formula, symmetry, functional, result, lab value
CsHgSbSe3 (100) surface, Cmc21, r²SCAN+rVV10, E_surf 0.3 J/m², -
HgNi7C32O32, R3, r²SCAN+rVV10, mass per unit volume 2.07 g/cc; formation energy ΔEcp relative to the most competing phases 426 meV per atom; cohesive energy of the solid 5.78 eV atom⁻¹, -
orthorhombic lanthanum manganese oxide (121) surface, -, r2SCAN meta-GGA, E_surf 1.0 J/m², -
L12 Pt3Ga, Pm-3m, r2SCAN meta-GGA, ΔEf -0.5 eV atom⁻¹, "formation enthalpy -165 kJ/mol (powder, direct synthesis calorimetry at 1373 K)"